Computed values

Crystal; Space group; System; Method; Remark; Result; experiment
AgCuCo4; P4/mmm; 1:1 superlattice; EAM (force field); -; "shear modulus (Hill average) 51.85 GPa; Young's modulus (Hill average) 138.6 GPa; Poisson's ratio (Hill average) 0.337; longitudinal speed of sound in a polycrystal 4.812 km/s; transverse speed of sound in a polycrystal 2.387 km/s; elastic Debye temperature 344.8 K"; -
PtNiPd2Si2; P2_1/m; 2:2 superlattice; MACE-MPA-0 (machine-learned potential); -; "shear modulus (Hill average) 41.26 GPa; Young's modulus (Hill average) 114.8 GPa; Poisson's ratio (Hill average) 0.391; longitudinal speed of sound in a polycrystal 4.738 km/s; transverse speed of sound in a polycrystal 2.004 km/s; elastic Debye temperature 279.3 K"; -
AgAl; P-3m1; 4:4 superlattice; EAM (force field); -; "shear modulus (Hill average) 26.26 GPa; Young's modulus (Hill average) 71.97 GPa; Poisson's ratio (Hill average) 0.370; longitudinal speed of sound in a polycrystal 4.405 km/s; transverse speed of sound in a polycrystal 2.000 km/s; elastic Debye temperature 260.8 K"; -
Zn2YLaAs2O2; P4mm; 1:1 superlattice; LDA+U; -; "shear modulus (Hill average) 40.76 GPa; Young's modulus (Hill average) 105.4 GPa; Poisson's ratio (Hill average) 0.293; longitudinal speed of sound in a polycrystal 4.604 km/s; transverse speed of sound in a polycrystal 2.490 km/s; elastic Debye temperature 321.4 K"; -
Ba4ZnCd; P4/mmm; 1 + 1 superlattice; PET-OMAD-S (machine-learned potential); -; "shear modulus (Hill average) 11.87 GPa; Young's modulus (Hill average) 27.71 GPa; Poisson's ratio (Hill average) 0.167; longitudinal speed of sound in a polycrystal 2.490 km/s; transverse speed of sound in a polycrystal 1.574 km/s; elastic Debye temperature 148.3 K"; -
Pb2PtYb; P4/mmm; -; MACE-MPA-0 (machine-learned potential); -; "shear modulus (Hill average) 14.44 GPa; Young's modulus (Hill average) 39.84 GPa; elastic constant C11 73.46 GPa; elastic constant C12 60.26 GPa; elastic constant C13 41.14 GPa; elastic constant C33 69.41 GPa"; -
NiFeTa3; Cmmm; 1:1 superlattice; PET-OMat-S (machine-learned potential); -; "shear modulus (Hill average) 50.13 GPa; Young's modulus (Hill average) 137.8 GPa; Poisson's ratio (Hill average) 0.374; longitudinal speed of sound in a polycrystal 4.192 km/s; transverse speed of sound in a polycrystal 1.879 km/s; elastic Debye temperature 253.8 K"; -
Co2Ru3Os3Sc4; R-3m; 1:1 superlattice; MACE-MPA-0 (machine-learned potential); -; "shear modulus (Hill average) 68.63 GPa; Young's modulus (Hill average) 184.7 GPa; elastic constant C11 323.3 GPa; elastic constant C12 184.0 GPa; elastic constant C13 131.0 GPa; elastic constant C33 271.6 GPa"; -
PtMg2Ba; Cmcm; -; MACE-MPA-0 (machine-learned potential); -; "shear modulus (Hill average) 23.13 GPa; Young's modulus (Hill average) 57.40 GPa; Poisson's ratio (Hill average) 0.241; longitudinal speed of sound in a polycrystal 3.415 km/s; transverse speed of sound in a polycrystal 1.996 km/s; elastic Debye temperature 219.0 K"; -
Mn4Al2InGa; P4/mmm; 1 + 1 superlattice; r²SCAN; doubtful; "shear modulus (Hill average) 56.27 GPa; Young's modulus (Hill average) 122.9 GPa; elastic constant C11 99.43 GPa; elastic constant C12 -2.60 GPa; elastic constant C13 37.17 GPa; elastic constant C33 136.3 GPa"; -
CdZnLa2Si2; Imm2; 1:1 superlattice; PET-MAD-S 1.6 (machine-learned potential); -; "shear modulus (Hill average) 35.16 GPa; Young's modulus (Hill average) 89.02 GPa; highest zone-centre vibration of the computed cell 270.2 cm⁻¹; Poisson's ratio (Hill average) 0.266; longitudinal speed of sound in a polycrystal 4.307 km/s; transverse speed of sound in a polycrystal 2.433 km/s"; -
ZnMgO2; P4/mmm; 3:3 superlattice; rigid-ion Morse (force field); -; "shear modulus (Hill average) 106.5 GPa; Young's modulus (Hill average) 266.5 GPa; Poisson's ratio (Hill average) 0.251; longitudinal speed of sound in a polycrystal 7.673 km/s; transverse speed of sound in a polycrystal 4.427 km/s; elastic Debye temperature 696.0 K"; -
Hf4CN2; I-4m2; -; PET-MAD-S 1.6 (machine-learned potential); -; "shear modulus (Hill average) 146.8 GPa; Young's modulus (Hill average) 350.9 GPa; elastic constant C11 428.8 GPa; elastic constant C12 74.81 GPa; elastic constant C13 76.22 GPa; elastic constant C33 411.8 GPa"; -
CdAgNaSeS; P3m1; 1:1 superlattice; GGA-PBEsol; -; "shear modulus (Hill average) 13.10 GPa; Young's modulus (Hill average) 35.06 GPa; elastic constant C11 67.52 GPa; elastic constant C12 37.40 GPa; elastic constant C13 20.62 GPa; elastic constant C33 45.85 GPa"; -
Au5Ag5Pt2; Pmma; 2:2 superlattice; EAM (force field); -; "shear modulus (Hill average) 34.06 GPa; Young's modulus (Hill average) 94.39 GPa; Poisson's ratio (Hill average) 0.386; longitudinal speed of sound in a polycrystal 3.373 km/s; transverse speed of sound in a polycrystal 1.456 km/s; elastic Debye temperature 192.4 K"; -
GaCoFeMn; I-4m2; 3:3 superlattice; PET-OMat-S (machine-learned potential); -; "shear modulus (Hill average) 79.99 GPa; Young's modulus (Hill average) 203.4 GPa; Poisson's ratio (Hill average) 0.272; longitudinal speed of sound in a polycrystal 5.487 km/s; transverse speed of sound in a polycrystal 3.072 km/s; elastic Debye temperature 448.1 K"; -
GaAlN2; R3m; 1:1 superlattice; DFT-LDA; -; "shear modulus (Hill average) 117.9 GPa; Young's modulus (Hill average) 296.9 GPa; Poisson's ratio (Hill average) 0.260; Vickers hardness (empirical estimate) 17.80 GPa; longitudinal speed of sound in a polycrystal 8.659 km/s; transverse speed of sound in a polycrystal 4.935 km/s"; -
NbSeSH; P3m1; 3:3 superlattice; SevenNet-0+D3(BJ) (machine-learned potential); -; "shear modulus (Hill average) 20.11 GPa; Young's modulus (Hill average) 55.41 GPa; Poisson's ratio (Hill average) 0.377"; -
PdPtHf6; Pm-3; -; PET-OMat-S (machine-learned potential); -; "shear modulus (Hill average) 32.82 GPa; Young's modulus (Hill average) 90.60 GPa; elastic constant C11 199.2 GPa; elastic constant C12 89.94 GPa; elastic constant C44 23.04 GPa; highest zone-centre vibration of the computed cell 202.4 cm⁻¹"; -
silver indium telluride (AgInTe2); Pmn2_1; -; PET-OMat-S (machine-learned potential); -; "shear modulus (Hill average) 10.82 GPa; Young's modulus (Hill average) 29.31 GPa; highest zone-centre vibration of the computed cell 174.8 cm⁻¹; Poisson's ratio (Hill average) 0.354; longitudinal speed of sound in a polycrystal 2.926 km/s; transverse speed of sound in a polycrystal 1.390 km/s"; "AgInTe2 (I-42d): transverse speed of sound 1.504 km/s (polycrystal, 295 K, ultrasonic pulse-echo); AgInTe2 (diamond-like, I-42d): longitudinal speed of sound 3.159 km/s (ceramic, ultrasonic resonance interference)"
aluminum nitride (AlN); -; -; PET-MAD-S 1.6 (machine-learned potential); -; "shear modulus (Hill average) 126.5 GPa; Young's modulus (Hill average) 311.4 GPa; elastic constant C11 378.6 GPa; elastic constant C12 118.0 GPa; elastic constant C13 96.50 GPa; elastic constant C33 358.0 GPa"; shear modulus 131 GPa (ceramic, average over several tests, plate impact tests), Young's modulus 350 GPa (hexagonal, ceramic, approximate), C11 410 GPa, C12 149 GPa, C13 99 GPa (wurtzite, 298 K), C33 395 GPa (hexagonal, single crystal, 298 K)
Mo3Cr3Si2; R-3; 2:2 superlattice; PET-OMat-S (machine-learned potential); -; "shear modulus (Hill average) 121.9 GPa; Young's modulus (Hill average) 311.3 GPa; Poisson's ratio (Hill average) 0.277; longitudinal speed of sound in a polycrystal 7.093 km/s; transverse speed of sound in a polycrystal 3.942 km/s; elastic Debye temperature 552.7 K"; -
Nb2TaGe2; P4/mbm; -; PET-MAD-S 1.6 (machine-learned potential); -; "shear modulus (Hill average) 82.63 GPa; Young's modulus (Hill average) 212.5 GPa; elastic constant C11 277.7 GPa; elastic constant C12 132.1 GPa; elastic constant C13 114.6 GPa; elastic constant C33 222.1 GPa"; -
PtGeSe; P2_13; -; PET-MAD-S 1.6 (machine-learned potential); -; "shear modulus (Hill average) 69.20 GPa; Young's modulus (Hill average) 175.9 GPa; elastic constant C11 241.2 GPa; elastic constant C12 71.12 GPa; elastic constant C44 60.25 GPa; highest zone-centre vibration of the computed cell 241.5 cm⁻¹"; -